crystal, symmetry, case, theory, cell volume per atom [Å3/atom], lab value
tetragonal Ir₂BaSb₂, I4/mmm, -, HISS, 24.5, -
tetragonal V₂LuLaO₈, I4̄m2, -, PBEsol, 13.8, -
tetragonal Rh₂WMg, P4/mmm, +4.5% biaxial strain parallel to (100), r2SCAN+SOC, 15.7, -
tetragonal In₂Rh₃Nb, P4/mmm, -, HSE03, 16.1, -
monoclinic AuAgBaF₆, C2, -, SevenNet-l3i5 (machine-learned potential), 18.7, -
β-Y₂Si₂O₇, C2/m, +2% biaxial strain parallel to (001), PBEsol, 13.2, "unstrained Y2Si2O7 (C2/m): volume = 12.91 Å³/atom (100 K, diffraction)"
monoclinic PbSn₃F₄Br₄, Cm, -, rVV10, 26.3, -
monoclinic ZnCdMgTe₃, Cm, -, PET-OMAD-S (machine-learned potential), 31.8, -
BaCdF4, Cmc21, -, SevenNet-l3i5 (machine-learned potential), 18.1, -
rhombohedral ReKCl₆, R3̄, -, PBEsol, 25.5, -
monoclinic KRb₃I₈, Cm, -, PBEsol, 48.2, -
In2Ga3P4Sb, R3m, +0.8% biaxial strain in the (0001) plane, PET-MAD-S 1.6 (machine-learned potential), 24.4, -
rhombohedral HgSnCs₂I₆, R3̄, -, PBEsol, 43.2, -
orthorhombic Hg₃CdSTe₃, Amm2, -, r2SCAN+D4, 32.5, -
MgCd3S3Se, Pm, -, PET-MAD-S 1.6 (machine-learned potential), 25.5, -
monoclinic HfSiO₄, P2₁/m, -, r2SCAN, 10.6, HfSiO4 (I41/amd): volume = 10.73 Å³/atom (diffraction)